MACE-MPA-0 (machine-learned potential) gives Y2Al3Si2 (C2/m) (-1.2% biaxial strain in the (100) plane) an average volume per atom of 19 Å³/atom. When unstrained Y2Al3Si2 (C2/m) is measured, the volume is 19.11 Å³/atom (293 K, diffraction).
TPSSh predicts that Mg2CdZnTe4 (Cm) (-0.5% uniaxial strain along [001]) has a calculated lowest direct band-gap energy E_dir of 2.211 eV.
DFT-PBEsol gives Fe2MnPd (Fm-3m) (at 15 GPa) (remark: doubtful) an average DOS within approximately ±0.2 eV of the Fermi level of 1.740 states/eV per atom and a spin polarization near the Fermi level of -16.17 %.
DFT-r2SCAN predicts that Zr2Ti5C3N4 (R3m) has an a-axis lattice constant of 3.111 angstrom, a c-axis lattice parameter of 53.10 angstrom, a crystallographic density Dx of 5.751 g/cm³, an average nearest-neighbor distance ⟨dNN⟩ of 2.170 angstrom, a shortest Zr nearest-neighbour distance of 2.245 angstrom and a maximum first-shell Zr–neighbour separation r_max of 2.315 angstrom.
MS-B86bl predicts that HfVSi (P4/nmm) has an average volume per atom of 16 Å³/atom.
DFT-HSE06 predicts that In2GaAlSe4 (I-4) has a crystallographic density Dx of 4.727 g/cm³, an average nearest-neighbor distance ⟨dNN⟩ of 2.608 angstrom, an a-axis lattice constant of 7.245 angstrom, a c-axis lattice parameter of 8.596 angstrom and an average nearest-neighbor distance at the 2-coordinate Se site of 2.409 angstrom.
DFT-PBEsol gives LaAu2CdGa2 (P-3m1) (+1.5% uniaxial strain along [0001]) (remark: doubtful) a strain energy per atom of 0.935 meV per atom.
DFT-r2SCAN gives Ga2Al2P3Sb (R3m) an a-axis lattice constant of 3.983 angstrom, a c-axis lattice parameter of 39.17 angstrom, a crystallographic density Dx of 3.777 g/cm³ and an average nearest-neighbor distance ⟨dNN⟩ of 2.395 angstrom.
DFT-HSE06 gives Cd4MgPbSe4Te2 (Pmm2) (at 3 GPa) an average volume per atom of 30 Å³/atom.
DFT-PBEsol gives GaAl3P4 (Pmm2) a min. optical phonon freq. at Γ (imag. as negative) of 99.49 1/cm, a one-third of the trace of the high-frequency dielectric tensor of 8.886 and a n∞ (orientational average) of 2.981.
DFT (LDA) gives ZnTe (P63/mmc) (started as P63/mmc) an average volume per atom of 27 Å³/atom. In the lab, ZnTe (F-43m) shows a volume of 28.08 Å³/atom (diffraction).
DFT-PBEsol predicts that Hg2GeSiAs4 (I-42m) (on the lattice of Hg2SnSiAs4) has an average DOS within approximately ±0.2 eV of the Fermi level of 0.266 states/eV per atom.